Compound & Space group & System & Functional & Remark & Result & measured \\
\hline
In2GaAlAs4 & Cm & (010) surface, 8.4 Å film & DFT (PBE) & - & electron affinity 3.96 eV & - \\
BiSbO4 & Cmmm & neutral O vacancy (3-fold site), 24-atom cell, from the pure elements & DFT (PBEsol) & - & formation energy 1.90 eV & - \\
GeTiO$_{3}$ & - & Sb dopant on a Ge site in a sheet, 25% Sb substitution & DFT (PBEsol) & doubtful & mean distance from the doped site to its 3 nearest neighbours 1.977 Å & - \\
gallium aluminum antimonide GaAlSb$_{2}$ & No. 160 & neutral antisite Al on the Ga sublattice, 28-atom host supercell & DFT (PBE) & - & mean outward shift of the defect site's first shell of neighbours 0.004 Å; largest shift of a host atom 0.004 Å & - \\
intermetallic PtPd$_{2}$Bi$_{3}$(11$\bar{2}$0) & No. 167 & film thickness 3.7 Å & DFT (PBE) & - & work function 4.58 eV & - \\
ZnGeCSe & No. 160 & - & rev-vdW-DF2 & - & density of states within about 0.4 eV of the Fermi level 0.057 states/eV per atom & - \\
gallium oxide Ga$_{2}$O$_{3}$ & - & (100) film, ca. 12 Å thick & DFT (PBE) & - & ionization energy 6.95 eV & - \\
SiGe & No. 9 & - & DFT (PBEsol) & - & lattice constant a 11.74 Å; lattice constant b 6.775 Å; lattice constant c 6.462 Å; β of the conventional cell 90.03 ° & - \\
indium gallium phosphide InGaP$_{2}$ & No. 156 & (11$\bar{2}$0) surface plane, film thickness 10.0 Å & HSE06@PBE & - & calculated band gap 2.07 eV & bulk InGaP2 (alloy, F-43m): band gap 1.9 eV (295 K) \\
barium strontium calcium fluoride BaSrCa$_{4}$F$_{12}$ & No. 12 & - & PET-MAD-S 1.6+D3(BJ) (machine-learned potential) & - & bulk modulus 80 GPa & - \\
palladium iridium nickel silicide Pd$_{2}$IrNiSi$_{8}$ & No. 10 & - & DFT-LDA & - & density of states within about 0.4 eV of the Fermi level 0.255 states/eV per atom & - \\
Ir2Pt2GeSi3 & Pm & As substituting for Si (site 2 of 3), 16.7% As & r2SCAN meta-GGA & - & density of states within about 0.4 eV of the Fermi level 0.183 states/eV per atom & - \\
intermetallic MgW(100) & No. 65 & film thickness 11.8 Å & DFT (PBEsol) & doubtful: it includes the strain energy of another functional's geometry & surface energy 1.98 J/m2 & - \\
intermetallic LiZn$_{3}$(0001) & No. 194 & film thickness 8.7 Å & DFT (PBE) & - & surface energy 0.73 J/m2 & - \\
cobalt aluminum oxide CoAlO$_{3}$ & No. 148 & (11$\bar{2}$0) surface plane, film thickness 9.6 Å & DFT (PBEsol) & - & electron affinity 5.70 eV & - \\
SiGeN$_{2}$O & No. 4 & - & SevenNet-l3i5 (machine-learned potential) & - & formation energy -1.11 eV/atom & - \\
GeSiO$_{4}$(010) & No. 31 & film thickness 17.3 Å & r2SCAN meta-GGA & doubtful: it includes the strain energy of another functional's geometry & surface energy 1.08 J/m2 & - \\
W2MoS3Se3 & Cm & - & PET-OMat-S+D3(BJ) (machine-learned potential) & without LO-TO splitting & highest zone-center phonon frequency 427 cm-1 & - \\
PdSeS & Pca21 & - & DFT (PBEsol) & - & lattice constant a 5.719 Å; lattice constant b 5.633 Å; lattice constant c 7.337 Å; density 6.111 g/cm³; mean distance to the nearest neighbour 2.277 Å; shortest distance between two atoms 2.252 Å & - \\
cadmium zinc telluride Cd$_{4}$ZnTe$_{5}$ & No. 160 & (11$\bar{2}$0) surface plane, film thickness 9.1 Å & r2SCAN meta-GGA & - & electron affinity 3.65 eV & - \\
Mg2TiSiO6 & R3 & - & MACE-MPA-0 (machine-learned potential) & - & volume 9.6 Å³/atom & - \\
GeSi$_{9}$ & No. 160 & neutral Si monovacancy (site 6 of 9), Si-rich environment, 40 atoms per supercell & DFT (PBE) & doubtful: it includes the strain energy of another functional's geometry & formation energy 3.12 eV & - \\
Ru2GeSi & P21 & - & DFT (PBE) & - & lowest optical phonon at the zone centre (negative if imaginary) 131.2 cm⁻¹ & - \\
FeCl2 & R-3m & - & rev-vdW-DF2 & - & lattice constant a 3.471 Å; lattice constant c 17.54 Å; density 3.450 g/cm³; mean distance to the nearest neighbour 2.449 Å; mean spacing of the layers 5.847 Å & a = 3.593, c = 17.6 Å (CdCl2 type, 298 K), density 3.212 g/cm³ (lawrencite, X-ray) \\
LuScSiGeO7 & P1 & - & DFT (PBE) & - & volume 12.7 Å³/atom & - \\
TaNbN2 & Pmm2 & P substituting for N (next to 4 Nb and 2 Ta), 1 in 16 & PW91 & doubtful: it includes the strain energy of another functional's geometry & substitution energy 3.09 eV & - \\
rubidium copper oxide Rb$_{3}$CuO$_{2}$ & No. 14 & neutral O monovacancy (6-fold site), 24-atom host supercell & HSE06 hybrid DFT & - & calculated widest gap near the Fermi level 1.828 eV; calculated gap between filled and empty levels 1.828 eV & - \\
rock-salt NiH & - & neutral H monovacancy, 32-atom host supercell & DFT (PBEsol) & - & density of states within about 0.4 eV of the Fermi level 0.539 states/eV per atom & - \\
rutile GeO$_{2}$(001) & - & film thickness 5.8 Å & HSE06@PBE & - & electron affinity 5.30 eV & - \\
alumotantite (TaAlO$_{4}$) & - & neutral O monovacancy (next to 1 Al and 2 Ta), 48-atom host supercell & r2SCAN meta-GGA & - & mean outward shift of the defect site's first shell of neighbours -0.008 Å; largest shift of a host atom 0.076 Å & - \\
WMoSi4 & Pmmn & - & PET-OMat-S (machine-learned potential) & without LO-TO splitting & highest zone-center phonon frequency 445 cm-1 & - \\
cadmium zinc sulfide Cd$_{2}$ZnS$_{3}$ & No. 44 & neutral Zn monovacancy, 30-atom host supercell & r2SCAN meta-GGA & doubtful: the moment doesn't fit the electron count, so bands are partly filled on this k-mesh & net spin moment of the cell 1.291 μB; largest spin moment on one atom 0.172 μB & - \\